Q: What does PET-OMAD-S (machine-learned potential) give for rock-salt PbSe (space group Fm-3m) (+2.4% biaxial strain in the (110) plane, other dimensions held) (remark: without LO-TO splitting)?
A: The ω_max(Γ) is 35 cm-1.
Experiment gives unstrained PbSe (Fm-3m) a zone-centre TO phonon of 5.4 meV (far-infrared reflection).

Task: estimate the HSE result for Ag2 O6 Si1 Te1 (space group R3) (remark: without LO-TO splitting).
Answer: ω_max(Γ) 748 cm-1

Q: What does HSE give for Au1 Rh1 Sc2 (space group P4/mmm)?
A: The bulk modulus B_0 is 127 GPa.

Q: What does BLYP give for Mg2GeO4 (space group Cmc21) (at 5 GPa)?
A: The calculated E_gap is 3.13 eV.
Measurements on Mg2GeO4 (spinel, Fd-3m) find an optical gap of 5.1 eV (film, spectroscopic ellipsometry).

Task: estimate the PET-OMat-S (machine-learned potential) result for C4 Nb1 Ti3 (space group Cmmm).
Answer: ΔE_f -0.81 eV atom⁻¹

Q: What does HSE give for Ag1 In4 (space group C2/m)?
A: The ΔE_f is 0.01 eV atom⁻¹.

Task: estimate the r²SCAN result for eta-AuSn4 (space group Ccce) (uniaxial [100] strain of +3%).
Answer: cell length a 6.684 Å, unit cell dimension b 11.81 Å, length of lattice vector c 6.517 Å, density 8.675 g/cc, avg. NN distance r_NN 2.895 Å and distance from gold to the closest atom in its first coordination shell 2.895 Å
When AuSn4 (Ccce) is measured, a = 6.547, b = 11.757, c = 6.496 Å (X-ray diffraction, on the paper's own axes). When unstrained AuSn4 (Aea2) is measured, the density is 8.931 g/cm³ (297.8 K, specific gravity of alloy at this composition).

Q: What does HSE give for As2 Cs1 K2 Rb1 Zn1 (space group R3m)?
A: The effective mass of electrons is 0.26 m_e.

Q: What does PET-MAD-S 1.6 (machine-learned potential) give for ZnCdSn2P2As2 (space group C2) (+1% uniaxial strain along [001])?
A: The mean atomic volume is 25.5 Å^3/atom.

Task: estimate the GGA-PBEsol result for Ti4Ta4SiGe3 (space group Amm2) (remark: without LO-TO splitting).
Answer: ω_max(Γ) 370 cm-1

Task: estimate the GGA-PBEsol result for Cu1 Fe2 V1 (space group I-4m2) (lattice fixed to that of VCuPd2) (remark: doubtful).
Answer: lowest optical-branch frequency at the BZ center (negative for an imaginary mode) 130.9 cm-1

Q: What does r²SCAN give for Sr6SnO8 (space group Fm-3m)?
A: The calculated E_gap is 2.91 eV.

Task: estimate the GGA-PBEsol result for Ga1 Hf1 Mo1 Zr1 (space group P4mm).
Answer: DOS within ~0.2 eV of E_F 0.601 states/eV per atom, mean Fermi speed 4.074 10⁵ m/s, Voigt–Reuss–Hill shear modulus 56.17 GPa, Young's modulus (Voigt–Reuss–Hill average) 148.8 GPa, elastic stiffness constant C11 225.5 GPa and elastic stiffness constant C12 116.0 GPa

Q: What does HSEsol give for Hf1 O4 Pt1 (space group I41md)?
A: The calculated E_gap is 2.84 eV.

Q: What does HSE give for wurtzite BeTe (space group P63mc) (under biaxial strain of +0.75% in the (11-20) plane)?
A: The calculated E_gap is 2.86 eV.
Measurements on unstrained BeTe (F-43m) find a band gap of 2.8 eV (indirect).

Task: estimate the HSE result for Al2 As1 Ga2 Sb3 (space group P3m1) (under biaxial strain of -2% in the (11-20) plane).
Answer: mean atomic volume 26.9 Å^3/atom

Task: estimate the r²SCAN result for Ag1 La1 Te1 (space group P4/nmm) (uniaxial [100] strain of +1.5%) (remark: without LO-TO splitting).
Answer: ω_max(Γ) 138 cm-1

Q: What does r²SCAN give for Ni1 Pd1 (space group R-3m)?
A: The mean atomic volume is 13.0 Å^3/atom.

Task: estimate the GGA-PBEsol result for Ba2Ta2O7 (space group Imma) (+2.4% shear strain between [001] and [010]).
Answer: calculated lowest direct band-gap energy E_dir 3.179 eV

Q: What does PBEsol+DMFT give for Co1 Rh1 (space group Amm2) (lattice fixed to that of FeCo) (remark: doubtful: the result may owe much to the strain of another method's geometry)?
A: The largest long-lived d-shell local moment in the paramagnetic state is 0.374 Bohr magnetons and the m*/m_band is 1.460.

Q: What does r²SCAN give for Al1 Ir1 Li1 Ta1 (space group F-43m) (at 4 GPa)?
A: The cell length a is 6.087 Å, the density is 11.99 g/cc, the avg. NN distance r_NN is 2.636 Å, the distance from lithium to the closest atom in its first coordination shell is 2.636 Å, the maximum distance from Li to its first-shell neighbors is 2.636 Å and the volume change is -1.985 %.

Task: estimate the rVV10 result for Cl2 Ge1 I2 Pb1 (space group P-1).
Answer: mean atomic volume 34.1 Å^3/atom

Q: What does PET-MAD-S 1.6 (machine-learned potential) give for Sc8In2AlGa (space group Imm2)?
A: The ΔE_f is -0.46 eV atom⁻¹.

Task: estimate the WC result for Ag1 Mg1 Pd1 Zn1 (space group F-43m) (lattice fixed to that of MgRhPdZn).
Answer: DOS within ~0.2 eV of E_F 0.304 states/eV per atom and mean Fermi speed 11.30 10⁵ m/s

Q: What does r²SCAN give for Ca1 O6 V2 (space group C2/m) (under biaxial strain of -3% in the (001) plane) (remark: doubtful: two programs disagree under PBEsol)?
A: The cell length a is 9.809 Å.
Measurements on Ca1 O6 V2 (C2/m) find a = 10.063, b = 3.674, c = 7.04 Å (powder, synchrotron X-ray diffraction, on the paper's own axes).

Task: estimate the r²SCAN result for C1 Fe2 Ga2 Y1 (space group P4/mmm) (under biaxial strain of +3% in the (001) plane).
Answer: lowest optical-branch frequency at the BZ center (negative for an imaginary mode) 133.3 cm-1

Q: What does DFT-LDA give for Al2 Zn1 Zr2 (space group I4/mmm)?
A: The mean atomic volume is 17.4 Å^3/atom.

Q: What does r²SCAN give for Ir2 Mg3 (space group P-3m1)?
A: The lowest optical-branch frequency at the BZ center (negative for an imaginary mode) is 89.28 cm-1.

Q: What does r²SCAN give for Ge1 Si1 Ti4 (space group I422)?
A: The mean atomic volume is 15.8 Å^3/atom.

Task: estimate the r²SCAN result for K1 La2 Nb1 O6 (space group C2/m) (under biaxial strain of -2% in the (001) plane).
Answer: E(ε) − E(0) 8.334 meV/atom and average in-plane stress (tensile positive) -4.344 GPa

Task: estimate the MACE-MPA-0 (machine-learned potential) result for Ba2 Cu1 Ge6 Ni1 (space group Amm2) (at 4 GPa) (remark: without LO-TO splitting).
Answer: ω_max(Γ) 222 cm-1

Task: estimate the PET-OMat-S (machine-learned potential) result for C1 Co2 La1 Ni1 (space group P4/mmm).
Answer: mean atomic volume 13.0 Å^3/atom